Ge2BiSbTe5 (R3m) was studied in rev-vdW-DF2, where its lattice parameter a equals 4.262 angstrom, its c lattice constant equals 53.67 angstrom, its mass density equals 6.573 g/cm^3 and its mean nearest-neighbour (NN) spacing equals 2.975 angstrom.
Within PBE, Ba4HfZrNb2O12 (P4/mmm) is found to have a mean atomic volume of 14.5 Å3/atom.
Within r2SCAN, S5 Se3 Ta1 W3 (P3m1) (on the lattice of W3VS5Se3) is found to have a D(E) averaged from about 0.4 eV below to about 0.4 eV above EF of 0.212 states/eV per atom.
Ag2 Li1 Sn1 (Fm-3m) (on the lattice of LiPd2Sn) was studied in optB88-vdW, where its D(E) averaged from about 0.2 eV below to about 0.2 eV above EF equals 0.211 states/eV per atom and its avg. Fermi velocity vF equals 12.93 10⁵ m/s.
As measured, unstrained TiTe2 (P-3m1) has a volume of 26.76 Å³/atom (diffraction). CdI2-type titanium ditelluride (+1% biaxial strain in the (0001) plane) was studied in LDA, where its mean atomic volume equals 25.2 Å3/atom.
Within PBEsol, cubic lanthanum aluminate (remark: doubtful) is found to have a reciprocal of the direction-averaged inverse hole effective mass of 0.883 m_0.
Within r2SCAN, B2 AuMg (remark: without LO-TO splitting) is found to have a maximum zone-center phonon frequency (no LO-TO splitting) of 199 cm⁻¹.
Ir1 Mn2 Pd1 (C2/m) was studied in PBEsol, where its mean atomic volume equals 13.4 Å3/atom.
Within r2SCAN+rVV10, Mo1 S6 Sn2 (C2/m) (+1% uniaxial strain along [100]) is found to have a D(E) averaged from about 0.2 eV below to about 0.2 eV above EF of 0.242 states/eV per atom, a spin polarization near the Fermi level of 35.71 % and a largest local spin magnetic moment μ_spin of 1.397 μB.
Within SCAN, MnFeNi2 (P4/mmm) is found to have a net magnetization of 2.02 μ_B/atom.
Within AM05, Co1 Fe1 Ni2 (Pmma) (on the lattice of FePtNi2) is found to have a D(E) averaged from about 0.2 eV below to about 0.2 eV above EF of 0.884 states/eV per atom, a spin polarization near the Fermi level of -64.58 % and a largest local spin magnetic moment μ_spin of 2.842 μB.
Within PET-OMat-S+D3(BJ) (machine-learned potential), delafossite copper indium oxide (-3% uniaxial strain along [0001], other dimensions held) is found to have a ΔE vs. the undeformed cell of 12.93 meV atom⁻¹ and a uniaxial stress (tension positive) of -10.29 GPa.